Formula; Symmetry; Case; Theory; Remark; Result; experiment
Sr₂Cu₄GeAs₃; C222; Hf_Sr defect, 1 out of 6; r²SCAN; -; density of electronic states g(E) within roughly 0.4 eV on either side of the Fermi level 0.219 states/eV per atom; -
ZnWO₄; P2/c; Au_Zn defect, 1 out of 4; r²SCAN; -; "cell length a 4.743 Å; b-axis lattice constant 5.906 Å; c 4.921 Å; avg. dopant–NN distance (6 neighbors) 2.245 Å; relative change in volume per atom 4.786 %"; -
Ta2V2C3; P-1; Zr substituting for Ta, 1 in 10; GGA-PBEsol; -; substitution energy -0.32 eV; -
MgAl2O4; Cmcm; W substituting for Al, 1 in 12; DD-r2SCANH; doubtful; theoretical largest eigenvalue gap in the neighborhood of the Fermi level 4.871 eV; -
NiCl2; P63mc; -; HISS; -; "hole conductivity effective mass (directional harmonic mean) 1.136 m₀; maximum local spin moment 1.712 μ_B"; NiCl2 (R-3m): ordered moment 2.11 μB (for Ni)
Pb2SSe; Pmn21; (100) surface, 4.3 Å film; GGA-PBEsol; -; ionization potential 4.85 eV; -
MgBi₂Te₄; R3̄m; -; HSE06+D3; -; theoretical band gap 1.18 eV; -
Ag₂AsS₃; Imm2; -; PET-OMAD-S (machine-learned potential); -; wavenumber of the lowest-lying optical phonon at the Brillouin zone centre (negative if imaginary) 44.58 cm^-1; -
Y₃Pd₂Mg; P4/mmm; -; HSE; -; atomic volume 23.7 A^3/atom; -
CsGdMnSe₃; Cmcm; neutral V_Se defect (next to 1 Mn), 36-atom supercell, elemental reference states; GGA-PBEsol; not the ground state; formation enthalpy 3.31 eV; -
NbVCrCo; I4/mmm; -; r²SCAN; doubtful; "density of electronic states g(E) within roughly 0.4 eV on either side of the Fermi level 0.680 states/eV per atom; spin polarisation near the Fermi level 64.26 %; modulus of rigidity (Hill average) 59.50 GPa; polycrystalline Young's modulus (Hill) 160.1 GPa; maximum local spin moment 1.466 μ_B; Hill-averaged Poisson ratio 0.346"; -
Sc₄RuZn; P4/mmm; -; GGA-PBEsol; without LO-TO splitting; ω_max(Γ) 288 cm^-1; -
Mn₂CuAs₂O₈(001); P1̄; film thickness 18.5 Å; HSE; -; theoretical band gap 2.44 eV; -
NiAs-type IrSb; -; -; PET-MAD-S 1.6 (machine-learned potential); -; ΔH_f -0.23 eV/atom; -
ordered Mg₀.₅Zn₀.₅SiP₂; I4̄; Sn_P defect, 1 out of 16; GGA-PBEsol; -; theoretical occupied-unoccupied gap 0.000 eV; -
Mg₂PdAu₄Zn; P4/mmm; neutral Zn_Mg defect (next to 8 Au and 4 Zn), 32-atom supercell; GGA-PBEsol; -; density of electronic states g(E) within roughly 0.4 eV on either side of the Fermi level 0.300 states/eV per atom; -